| crystal | space group | system | theory | remark | result | lab value |
|---|---|---|---|---|---|---|
| SiGeO4 | I-4 | +1.8% shear strain between [100] and [001] | r²SCAN | - | theoretical minimum direct band gap 5.558 eV | - |
| Fe2Co3Ni4 | C2/m, #12 | - | HSE06 | - | theoretical band gap 0.00 eV | - |
| MgLaAgPb2 | I-4m2 | - | LDA | - | mean atomic volume 25.4 Å³ per atom | - |
| C5H10N2O2 | C2/c, #15 | - | r2SCAN+D3(BJ) | - | mean atomic volume 7.3 Å³ per atom | - |
| Ni4In5 | I4/mmm, #139 | - | HSE06 | - | density of states N(E) averaged over approximately EF ± 0.2 eV 0.320 states/eV per atom | - |
| BaSi2 | P4332 | - | WC | - | mean atomic volume 25.0 Å³ per atom | BaSi2 (P-3m1): volume = 25.20 Å³/atom (diffraction) |
| CdLaAu2Zn2 | P-3m1, #164 | +2.25% uniaxial strain along [11-20] | r²SCAN | - | unit-cell edge length a 4.505 Å; lattice parameter c 7.018 Å; calculated density 10.30 g/cm3; mean nearest-neighbour (NN) spacing 2.759 Å; shortest La–neighbor distance in the first coordination shell 3.227 Å; maximum first-shell La–neighbour separation r_max 3.509 Å | - |
| FeNi2Ga | P4/mmm, #123 | at 5 GPa | HSE06 | - | density of states N(E) averaged over approximately EF ± 0.2 eV 0.227 states/eV per atom; spin polarization near the Fermi level 9.90 %; maximum site-projected spin moment 3.175 Bohr magnetons | - |
| AgAlGeS4 | P1, #1 | - | r²SCAN | - | median of the energy distribution of optical transitions 5.898 eV; energy difference ΔE with respect to the I-4 ordered configuration 96.06 meV/atom | - |
| Zr2MnIr2NiAl2 | P-4m2, #115 | - | PET-OMat-S (machine-learned potential) | - | polycrystalline shear modulus in the Voigt-Reuss-Hill approximation 65.47 GPa; aggregate Young's modulus Y (VRH) 174.4 GPa; elastic tensor component C11 267.4 GPa; elastic tensor component C12 115.3 GPa; elastic tensor component C13 135.8 GPa; elastic tensor component C33 246.9 GPa | - |
| FePd2Ni | P2/m, #10 | at 12 GPa | PET-OMat-S (machine-learned potential) | - | mean atomic volume 12.5 Å³ per atom | - |
| Ni4CuSn2Sb | I4/mmm | - | r2SCAN+rVV10 | - | ΔHf 0.27 eV/atom | - |
| ordered Ba0.5Sr0.5HfO3 | P4/mmm, #123 | - | GGA-PBEsol | - | calculated density 8.044 g/cm3; mean nearest-neighbour (NN) spacing 2.223 Å; unit-cell edge length a 4.121 Å; lattice parameter c 8.241 Å; mean distance between the hafnium site and the 6 closest atoms 2.060 Å | - |
| ordered In0.8Ga0.2Sb0.4As0.6 | Cm, #8 | +0.5% biaxial strain in the (100) plane | GAM | - | ΔE vs. the undeformed cell 0.350 meV/atom; mean in-plane stress σ∥ (positive = tensile) 0.404 GPa | - |
| Hf2NbAl | Cmcm, #63 | - | GGA-PBEsol | - | wavenumber of the lowest-lying optical phonon at the Brillouin zone centre (negative if imaginary) 84.71 1/cm | - |
| Mn3GaVSe8 | R3m, #160 | -0.5% biaxial strain in the (0001) plane | HSE06 | doubtful | net magnetization 0.54 μB/atom | - |